Calculated properties

[r2SCAN meta-GGA] tetragonal Sr2Au4AgSn3 [#115], (001) plane strained biaxially by +2%: a = 4.825 Å, unit cell dimension c = 10.74 Å, density = 9.479 g/cm^3, mean nearest-neighbour (NN) spacing = 2.885 Å, minimum first-shell distance around Ag = 2.755 Å, longest Ag bond length in the first coordination shell = 2.755 Å
[DFT (PBEsol)] rhombohedral CoAg [#166], ferromagnetic order: a = 2.671 Å, unit cell dimension c = 13.32 Å, density = 10.10 g/cm^3, mean nearest-neighbour (NN) spacing = 2.671 Å
[DFT (PBEsol)] tetragonal CoPt7 [#139], (001) plane strained biaxially by -0.8%: a = 3.841 Å, unit cell dimension c = 15.67 Å, density = 20.47 g/cm^3, mean nearest-neighbour (NN) spacing = 2.697 Å, minimum first-shell distance around Co = 2.690 Å, longest Co bond length in the first coordination shell = 2.716 Å
[r2SCAN meta-GGA] orthorhombic Hf7AlC2N2 [#25]: a = 3.267 Å, b-axis lattice constant = 7.585 Å, unit cell dimension c = 7.380 Å, density = 12.06 g/cm^3, mean nearest-neighbour (NN) spacing = 2.182 Å, minimum first-shell distance around Al = 2.033 Å
[r2SCAN meta-GGA] Hf2Nb2B3 [C2/m]: a = 10.92 Å, b-axis lattice constant = 3.398 Å, unit cell dimension c = 5.668 Å, density = 9.280 g/cm^3, mean nearest-neighbour (NN) spacing = 2.282 Å, cell angle beta (conventional cell) = 101.8 degrees
[r2SCAN meta-GGA] Zr2Ta5 [I4/mmm]: a = 3.339 Å, unit cell dimension c = 24.52 Å, density = 13.21 g/cm^3, mean nearest-neighbour (NN) spacing = 2.884 Å
[r2SCAN meta-GGA] orthorhombic Y2Sc2BiTe3 [#65]: a = 8.589 Å, b-axis lattice constant = 12.19 Å, unit cell dimension c = 4.294 Å, density = 6.350 g/cm^3, mean nearest-neighbour (NN) spacing = 3.030 Å
[r2SCAN meta-GGA] MnP-type rhodium monoarsenide, -1.6% [001] uniaxial strain: a = 5.706 Å, b-axis lattice constant = 3.635 Å, unit cell dimension c = 5.995 Å, density = 9.499 g/cm^3, mean nearest-neighbour (NN) spacing = 2.428 Å, minimum first-shell distance around As = 2.428 Å; vs experimental value: RhAs (Pnma): a = 5.65, b = 3.58, c = 6 Å (on the paper's own axes); unstrained RhAs (cherepanovite, Pnma): density 9.72 g/cm³
[HSE06 hybrid DFT] triclinic Al5GaN5As [#1], (001) plane strained biaxially by +2.4%: a = 4.720 Å, b-axis lattice constant = 5.727 Å, unit cell dimension c = 6.447 Å, density = 3.880 g/cm^3, mean nearest-neighbour (NN) spacing = 1.962 Å, minimum first-shell distance around N = 1.912 Å
[r2SCAN meta-GGA] cubic ZnCu3S4 [#215]: a = 5.221 Å, density = 4.482 g/cm^3, mean nearest-neighbour (NN) spacing = 2.253 Å
[r2SCAN meta-GGA] Cu6SiO8 [Fm-3m], at 6 GPa: a = 8.841 Å, density = 5.165 g/cm^3, mean nearest-neighbour (NN) spacing = 1.888 Å, average of the 8 shortest interatomic distances from the Si site = 2.034 Å
[r2SCAN meta-GGA] NaCl-type indium monotelluride, pressure: 1.5 GPa: a = 6.168 Å, density = 6.860 g/cm^3, mean nearest-neighbour (NN) spacing = 3.084 Å, average of the 6 shortest interatomic distances from the Te site = 3.084 Å; vs experimental value: InTe (NaCl type, Fm-3m): a = 6.154 Å (metastable, retained from high pressure, X-ray powder diffraction); InTe (tetragonal, I4/mcm) at ambient pressure: density 6.29 g/cm³